Computed values

Task: estimate the DFT-PBEsol result for VTa₃ (P2/m, #10) (-0.8% biaxial epitaxial strain on (001), i.e. {211} referred to the cubic parent cell).
Answer: lattice constant a 2.780 Å, b 4.484 Å and lattice parameter c 5.377 Å

Task: estimate the DFT-PBEsol result for the (110) cristobalite-like GeSe₂ surface (I4̄2d, #122) (14.3 Å thick).
Answer: surface energy σ 0.52 J/m2

Q: What does DFT-HSE06 give for I_S (site 3 of 3) in Al₂S₃ (Cc, #9) (1-in-18 replacement)?
A: The calculated largest eigenvalue gap in the neighborhood of the Fermi level is 2.382 eV, the calculated E_gap (HOMO-LUMO) is 0.816 eV, the total spin magnetic moment of the cell is 1 Bohr magnetons and the maximum site-projected spin moment is 0.189 Bohr magnetons.
In the lab, undoped Al2S3 (P61) shows a band gap of 4.1 eV.

Task: estimate the DFT-r2SCAN result for NbTaV₄Ti₂Si₈ (Amm2, #38) (remark: doubtful: it includes the strain energy of another functional's geometry).
Answer: ΔHf -0.33 eV atom⁻¹

Q: What does DFT-PBEsol give for the (101) PtS-type PtO surface (10.7 Å thick)?
A: The calculated energy gap is 0.00 eV.
When PtO (phase not stated) is measured, the band gap is 1.3 eV (anodic passive film on the metal).

Task: estimate the DFT-PBEsol result for NaHF₂ (R3̄m, #166).
Answer: lattice constant a 3.487 Å and lattice parameter c 13.77 Å
In experiments on it, a = 3.468, c = 13.76 Å (298 K, X-ray powder diffraction with a tungsten internal standard).

Task: estimate the DFT-PBE result for the (101̄0) In₆AsP₂Sb₃ surface (P31m, #157) (20.1 Å thick).
Answer: electron affinity 4.39 eV

Q: What does DFT-PBE give for V_Si⁰ in Si (calculated in a cell of 32 atoms)?
A: The mean outward displacement of first-shell atoms from the defect site is -0.092 Å and the max. displacement of host atoms is 0.092 Å.

Task: estimate the PBEsol+D3 result for the (100) surface of KH2N (P42/ncm) (9.9 Å film) (remark: doubtful: it includes the strain energy of another functional's geometry).
Answer: surface energy σ 0.35 J/m2

Q: What does DFT-PBEsol give for V_Ti⁰ in TiHfSi₄ (Amm2, #38) (30-atom simulation cell, with respect to the elemental phases)?
A: The formation energy is 2.86 eV.

Q: What does DFT-PBE give for V_N⁰ (next to 2 Si) in Hf₃Si₃N₈ (R3, #146) (calculated in a cell of 28 atoms)?
A: The calculated largest eigenvalue gap in the neighborhood of the Fermi level is 0.650 eV and the calculated E_gap (HOMO-LUMO) is 0.290 eV.

Task: estimate the DFT-PBE result for the (101̄1) A7 Sb surface (10.8 Å thick).
Answer: average nearest-neighbor distance 2.968 Å, slab thickness between the outermost nuclei 8.964 Å and shortest interatomic distance 2.962 Å